{"compound": "HfTaSnS6", "space_group": "No. 8", "method": "DFT (LDA)", "density of states within about 0.2 eV of the Fermi level [states/eV per atom]": 0.246}
{"compound": "Ca2BiInS5", "space_group": "No. 36", "system": "at p = 6 GPa", "method": "DFT (r2SCAN)", "volume [Å³ per atom]": 21}
{"compound": "PbS", "space_group": "No. 38", "method": "DFT (LDA)", "calculated band gap [eV]": 0.0, "experiment": "PbS (phase not stated): band gap = 0.41 eV (direct, bulk)"}
{"compound": "WPt2Co", "space_group": "No. 63", "method": "DFT (r2SCAN)", "net moment [μB per atom]": 0.4}
{"compound": "Al3Te2Se2", "space_group": "No. 12", "system": "ε_biax = +0.75% in the (100) plane", "method": "PBEsol+D4", "volume [Å³ per atom]": 23}
{"compound": "TiCoPtZn", "space_group": "I-4m2", "method": "DFT (LDA)", "net moment [μB per atom]": 0.0}
{"compound": "Y4SiPTeSe", "space_group": "No. 10", "method": "DFT (r2SCAN)", "density of states within about 0.4 eV of the Fermi level [states/eV per atom]": 0.261}
{"compound": "Al", "space_group": "No. 205", "method": "DFT (r2SCAN)", "volume [Å³ per atom]": 17, "experiment": "Al (Fm-3m): volume = 16.41 Å³/atom (diffraction)"}
{"compound": "CaBiSe2Br", "space_group": "C2/m", "method": "DFT (r2SCAN)", "density [g/cm³]": 5.261, "mean distance to the nearest neighbour [Å]": 2.810, "lattice constant a [Å]": 13.94, "lattice constant b [Å]": 4.177, "lattice constant c [Å]": 10.56, "β of the conventional cell [°]": 91.90}
{"compound": "Ru9Co", "space_group": "No. 187", "method": "TPSS", "net moment [μB per atom]": 0.1}
{"compound": "ordered Rb1.5K0.5CuSb", "space_group": "No. 6", "system": "ε = -3.6% along [100], all other strain components zero", "method": "DFT-PBEsol", "remark": "doubtful", "hole mass (harmonic mean over directions) [m_e]": 1.652}
{"compound": "Al4BSb5", "space_group": "No. 119", "method": "optB88-vdW", "calculated smallest direct gap [eV]": 0.360}